formula; symmetry; system; method; remark; theoretical bandgap [eV]; experiment
TaZrC2; P-6; -; SOGGA; -; 0.00; -
cinnabar (mercury sulfide); #154; uniaxial [0001] strain of +1.5%; GW (G0W0@HSE06); -; 2.64; unstrained HgS (P3221): band gap = 2.0 eV
GeS; Cmcm; -; DFT-LDA; -; 0.00; GeS (Pnma): band gap = 1.8 eV (300 K)
Zn3Hg2SeTe4; #160; -; r2SCAN meta-GGA; doubtful: the gap is so narrow that the bands may be crossed or inverted; 0.04; -
Ta2HfS5Se; #156; -; HSE06+D3(BJ); -; 0.00; -
LaNiAl4Ge2; R-3m; +2% biaxial strain in the (0001) plane, other dimensions held; AM05; -; 0.00; -
GeSiC2; #115; at 8 GPa; HSE06 hybrid DFT; -; 2.30; -
B4 zinc oxide; -; -; GW (G0W0@PBE); -; 2.02; band gap = 3.24 eV (powder, diffuse reflectance)
Zn2Li2RbCsO4; #21; -; HSE06 hybrid DFT; -; 4.03; -
RbK2NaBr4 (rubidium potassium sodium bromide); #10; (001) in-plane biaxial strain of +1.5%; HSE06 hybrid DFT; -; 5.25; -
CdZnSe2; Cm; -; GGA-PBEsol; -; 0.74; CdZnSe2 (alloy, F-43m): band gap = 2.1 eV (experimental value quoted from Adachi's 2009 compilation)
SrAl4S7 (strontium aluminum sulfide); #15; +2% strain along [010], no Poisson relaxation; DFT-LDA; -; 2.43; -
Ga3InTe3S; #156; (0001) in-plane biaxial strain of +1%; r2SCAN+D3(BJ); -; 0.78; -
Zn2Hg3S4Te; #160; fixed Cd3Zn2S4Te cell; HSE06 hybrid DFT; -; 0.56; -
AlAuIn2Sb2P2; #1; -; GGA-PBEsol; -; 0.44; -
MgCdZn3S5; R3m; -1% uniaxial strain along [1-100]; r2SCANh; -; 2.88; -
spinel V2MgO4; #227; -; PBEsol+DMFT; not the ground state; 0.38; -
intermetallic Ti2Co2Al; #71; -; HSE06 hybrid DFT; -; 0.00; -
SnZrSe2Te2; #12; -; HSE06+D3(BJ); -; 0.00; -
NaZnCl3 (sodium zinc chloride); #148; fixed NaMnCl3 cell; HISS; -; 6.15; -
Lu3CuO6 (lutetium copper oxide); #2; uniaxial [100] strain of +1%; HSE06 hybrid DFT; -; 2.03; -
K4H2ClBr; #10; at 2 GPa; evGW0@r2SCAN; -; 7.12; -
Cd4SSe2Te; #160; -; r2SCAN meta-GGA; -; 0.42; -
V; Fddd; -; GGA-PBEsol; -; 0.00; V (phase not stated): band gap = 0 eV (metallic, no gap)